DFT results

DFT-LDA run on (10-10) SnGe surface [P63mc], H-passivated thin film, t = 11.2 Å finished: electron affinity = 4.16 eV
DFT-LDA run on (10-10) CoCu surface [P-3m1], 6.4 Å thick film finished: density of states within about 0.2 eV of the Fermi level = 0.810 states/eV per atom, spin polarisation near the Fermi level = -59.84 %, largest spin moment on one atom = 1.674 μB
DFT-LDA run on ZrTiSe4, Sb atom occupying a Se lattice site (next to 2 Ti and 1 Zr) in a sheet, on 1 of 24 sublattice sites (remark: doubtful: it includes the strain energy of another functional's geometry) finished: substitution energy = 2.24 eV
PET-MAD-S 1.6 (machine-learned potential) run on titanium monosilicide [Cmmm], Sc atom occupying a Ti lattice site, on 1 of 16 sublattice sites finished: substitution energy = 0.28 eV
DFT (PBE) run on (11-20) PdPtTe2 surface [P-3m1], 6.3 Å thick film finished: density of states within about 0.2 eV of the Fermi level = 0.429 states/eV per atom
DFT (PBE) run on Ge3Si3N8 [Imm2], neutral Si-site vacancy (4-fold site), pure-element reservoirs, 28-atom supercell finished: defect formation energy = 8.52 eV
rev-vdW-DF2 run on Mo2SSe3 [Pmn21], 2D sheet, number of layers: 1 finished: cleavage energy = 0.36 J/m2
DFT (PBE) run on LaRu3Si2 [P6/mmm], Sb atom occupying a Si lattice site, 25% Sb-doped (remark: doubtful: the average over energy may be far from the value at the Fermi level itself, and can even change the other way) finished: density of states within about 0.4 eV of the Fermi level = 0.828 states/eV per atom
PBE+D3(BJ) run on MoReSe4 [Cm] finished: volume = 19.6 Å³/atom
r²SCAN+D3(BJ) run on SnSSe [P2/m], Te atom occupying a Se lattice site, on 1 of 8 sublattice sites finished: substitution energy = 0.62 eV
PBE+D3(BJ) run on Pt3S2Se4 [P-3m1] finished: density of states within about 0.4 eV of the Fermi level = 0.223 states/eV per atom
DFT (PBEsol) run on (001) FeB-type hafnium monosilicide surface [Pnma], 5.2 Å thick film finished: density of states within about 0.2 eV of the Fermi level = 0.923 states/eV per atom
SevenNet-0 (machine-learned potential) run on barium trisulfide [P-421m] finished: highest zone-centre vibration of the computed cell = 436.0 cm⁻¹
revPBE+D3 run on tetradymite-type Sb2SeTe2, 2D sheet, number of layers: 1 finished: computed smallest direct gap = 0.996 eV; vs observed: bulk Sb2SeTe2 (R-3m): band gap 0.34 eV (296 K, optical transmission)
rev-vdW-DF2 run on orthorhombic germanium monosulfide, 2D sheet, number of layers: 1 finished: cleavage energy = 0.51 J/m2
DFT (PBEsol) run on (110) Nb2Cr2CN surface [P4mm], 6.4 Å thick film (remark: doubtful) finished: density of states within about 0.2 eV of the Fermi level = 0.645 states/eV per atom
LAK run on hexagonal chromium disilicide finished: computed smallest direct gap = 0.969 eV; vs observed: smallest direct gap 0.67 eV (optical absorption)
DFT (PBE) run on (100) Cd3SSeTe surface [Imm2], 4.4 Å thick film finished: electron affinity = 3.78 eV
LAK run on Pb2SSe [R-3m], (11-20) surface, 4.2 Å film finished: ionization energy = 4.93 eV
AM05 run on TiTaSi4 [Amm2] finished: density of states within about 0.2 eV of the Fermi level = 0.454 states/eV per atom
r²SCAN+rVV10 run on B2 MnZn, Cd atom occupying a Zn lattice site, on 1 of 16 sublattice sites (remark: doubtful: it includes the strain energy of another functional's geometry) finished: substitution energy = 0.65 eV
DFT (PBE) run on CsCNS, slab model of the (100) surface, thickness ≈ 8 Å, Se substituted for the outermost S finished: electron affinity = 1.54 eV
PET-OMat-S (machine-learned potential) run on Mo4GaSe4S4 [Cm], neutral Mo-site vacancy (next to 3 Mo, 3 S and 3 Se), pure-element reservoirs, 26-atom supercell finished: defect formation energy = 2.57 eV
PBEsol+D3(BJ) run on Sn2SiGeSe2S6, 2D sheet finished: energy of formation = -0.42 eV/atom